Simulation summary

When Ba2AlBiO6 [Fm-3m, no. 225] (with the lattice vectors of Ba2ScBiO6) is calculated with revM06, the calculated bandgap is 2.32 eV. When Li2GeF6 [P-31m, no. 162] (with the lattice vectors of Li2SnF6) is calculated with DFT-HSE06, the calculated bandgap is 8.56 eV. We ran TASK on Sr2GeO4 [Ama2, no. 40] ((010) in-plane biaxial strain of -3%) and found that its calculated bandgap is 5.47 eV. We ran DFT-HSE06 on Ge2Sn [P4/nmm, no. 129] and found that its calculated bandgap is 0.00 eV. When B2 PdCu [Pm-3m, no. 221] ((111) in-plane biaxial strain of -0.5%) is calculated with DFT-HSE06, the calculated bandgap is 0.00 eV. When unstrained PdCu (Pm-3m) is measured, the band gap is 0 eV (metallic, no gap). When Rb2SrMgBi2 [P-4m2, no. 115] (with the lattice vectors of Cs2SrMgBi2) is calculated with DFT-HSE06, the calculated bandgap is 0.81 eV. When FrOsF6 [R-3m, no. 166] ((10-10) in-plane biaxial strain of -2%) is calculated with r2SCANh, the calculated bandgap is 3.30 eV. When Ga4SiO8 [C2/m, no. 12] ((001) in-plane biaxial strain of +4.5%) is calculated with HISS, the calculated bandgap is 5.03 eV. When 4H-SiC [P6_3mc, no. 186] ([11-20] axis strained uniaxially by +1.6%) is calculated with ωB97X, the calculated bandgap is 8.07 eV. Experiment gives unstrained SiC (4H, P63mc) a band gap of 3.26 eV (below 5 K). When HfAg5 [P4/mmm, no. 123] (+2% biaxial strain parallel to (001), zero out-of-plane strain) is calculated with DFT-r2SCAN, the calculated bandgap is 0.00 eV. When L12 AuPd3 is calculated with DFT-HSE06, the calculated bandgap is 0.00 eV. We ran PBEsol+D3(BJ) on Te2SeSO8 [Cm, no. 8] ((010) in-plane biaxial strain of +3%) and found that its calculated bandgap is 2.92 eV. We ran DFT-HSE06 on Nb2WMo [C2/m, no. 12] and found that its calculated bandgap is 0.00 eV. We ran HSE06+D3(BJ) on 3R-MoSe2 ([0001] axis strained uniaxially by -2.4%) and found that its calculated bandgap is 1.25 eV. Experimentally, MoSe2 (R3m) has an optical gap of 1.54 eV (nanostructure, 1 layer, photoluminescence). When InSbS2 [P4/mmm] is calculated with DFT-HSE06, the calculated bandgap is 0.00 eV. When In2SbAlAs4 [R3m] is calculated with DFT-PBEsol, the calculated bandgap is 0.00 eV.